Computed values

1. LaAgO2 [R-3m], +1% strain applied along the [0001] axis: PET-OMAD-S (machine-learned potential) mean atomic volume 19.0 Å3/atom
2. HfZr3O8 [I-42m], (001) plane strained biaxially by +1.5%: PET-MAD-S 1.6 (machine-learned potential) mean atomic volume 11.5 Å3/atom
3. In2GaAl2P5 [R3m], (10-10) plane strained biaxially by -0.5%: PET-MAD-S 1.6+D3(BJ) (machine-learned potential) mean atomic volume 22.0 Å3/atom
4. Ga4Al4As7Sb [Pm], -2% uniaxial strain along [001]: PET-OMAD-S (machine-learned potential) mean atomic volume 23.2 Å3/atom
5. TiTaCo2Al8 [Imm2]: GGA-PBEsol mean atomic volume 14.3 Å3/atom
6. Sr2TiBiO6 [P4/mmm]: GGA-PBE mean atomic volume 14.6 Å3/atom
7. LaTaO4 [C2/c]: GGA-PBEsol mean atomic volume 13.5 Å3/atom; vs experiment: LaTaO4 (Cmc21): volume 13.63 Å³/atom (diffraction)
8. Sc3Si2N3O4 [I-4m2], pressure: 2.5 GPa: MACE-MPA-0 (machine-learned potential) mean atomic volume 9.7 Å3/atom
9. cubic perovskite GeTiO3: RPBE mean atomic volume 12.0 Å3/atom
10. 4H-CdTe: GGA-PBEsol mean atomic volume 34.2 Å3/atom; vs experiment: CdTe (F-43m): volume 34.01 Å³/atom (diffraction)
11. PtPdNi2Ge4 [Pm]: GGA-PBEsol mean atomic volume 14.7 Å3/atom
12. YLuO3 [P3m1]: GGA-PBEsol mean atomic volume 12.9 Å3/atom
13. BaCaAu2Si2 [Pmm2], -3% strain applied along the [001] axis: PET-OMAD-S (machine-learned potential) mean atomic volume 23.8 Å3/atom
14. HfNbTiN3 [Imm2]: GGA-PBEsol mean atomic volume 10.4 Å3/atom
15. VWC2 [Pmm2], (001) plane strained biaxially by -4.5%: optB88-vdW mean atomic volume 9.4 Å3/atom
16. Ge2BiSb3Te4Se4 [Cm]: GGA-PBEsol mean atomic volume 29.1 Å3/atom
17. Mn2CoNi [P4/mmm]: DFT-LDA mean atomic volume 11.0 Å3/atom
18. Ti4TeO3 [P-6m2]: PBE+U mean atomic volume 12.9 Å3/atom
19. PtNiSi2 [Pmn21], (001) plane strained biaxially by -2%: GGA-PBE mean atomic volume 13.6 Å3/atom
20. PbHfO2S [P4/mmm]: SevenNet-0 (machine-learned potential) mean atomic volume 17.4 Å3/atom
21. Cd2WMoO8 [P2], +2.4% strain applied along the [001] axis: GGA-PBE mean atomic volume 13.1 Å3/atom
22. AlBNSb [Cm]: GGA-PBEsol mean atomic volume 15.6 Å3/atom
23. TaMoN2 [P-6]: GGA-PBEsol mean atomic volume 11.0 Å3/atom
24. SrPd2As2 [I4/mmm]: r²SCAN mean atomic volume 19.9 Å3/atom
25. YScGa4Al2N8 [I-4m2]: PET-OMAD-S (machine-learned potential) mean atomic volume 12.2 Å3/atom
26. BP [R3m]: rev-vdW-DF2 mean atomic volume 15.9 Å3/atom; vs experiment: BP (F-43m): volume 11.68 Å³/atom (diffraction)
27. η2-AlCu, +0.8% strain applied along the [100] axis: EAM (force field) mean atomic volume 13.5 Å3/atom; vs experiment: unstrained AlCu (C2/m): volume 14.03 Å³/atom (diffraction)
28. RuO2 [P42/mnm], -1% biaxial strain in the (001) plane: PET-OMAD-S (machine-learned potential) mean atomic volume 10.2 Å3/atom; vs experiment: unstrained RuO2 (P42/mnm): volume 10.45 Å³/atom (diffraction)
29. Li4Rh2ZnPb [R3m]: GGA-PBEsol mean atomic volume 14.4 Å3/atom
30. Co4Cu3Al7 [P3m1], +1.6% strain applied along the [11-20] axis: EAM (force field) (remark: doubtful: it relaxed to a cell whose proportions differ from the given one's by over 8%) mean atomic volume 14.0 Å3/atom
31. KI [Fm-3m], pressure: 2 GPa: PET-MAD-S 1.6 (machine-learned potential) mean atomic volume 39.1 Å3/atom; vs experiment: KI (Fm-3m) at ambient pressure: volume 44.09 Å³/atom (diffraction)
32. HfGeSi2O8 [Pmmm], pressure: 5 GPa: GGA-PBEsol mean atomic volume 9.4 Å3/atom